Simulation summary

Crystal, Space group, Theory, Remark, Result, experiment
Cs2K2OBr2, I4/mmm, HSE06 hybrid DFT, -, theoretical minimum vertical gap between the valence and conduction bands 2.51 eV, -
CsSrBr3, Pnma, HSE06 hybrid DFT, -, theoretical minimum vertical gap between the valence and conduction bands 5.88 eV, -
Pd5ZrSi, No. 123, r2SCAN meta-GGA, +1.42 eV on another face, r²SCAN adsorption energy difference ΔE_H* − ΔE_S* 0.92 eV, -
chalcopyrite CGSe, -, HSE06 hybrid DFT, -, theoretical band gap Eg 1.4 eV, band gap = 1.68 eV (chalcopyrite)
Cu15TiLa16Sb32, No. 121, r²SCAN+rVV10, -, V/N 25 A^3/atom, -
wurtz-kesterite SnZnLi2S4, -, HSE06 hybrid DFT, -, theoretical minimum vertical gap between the valence and conduction bands 3.38 eV; theoretical band gap with SOC 3.36 eV, "band gap = 2.87 eV (powder, diffuse reflectance)"
AuTeO3Cl, No. 2, r²SCAN+rVV10, -, density 6.23 g/cc; decomposition energy ΔEd (compound minus competing phases) 77 meV per atom; cohesive energy 3.40 eV per atom, -
NaYSe2O8, No. 82, r2SCAN meta-GGA, -, clamped-ion dielectric permittivity ε(∞) 3.24; wavenumber of the lowest optical phonon at the Γ point 142 cm⁻¹; top of the phonon spectrum at Γ with the LO–TO correction applied 932 cm⁻¹, -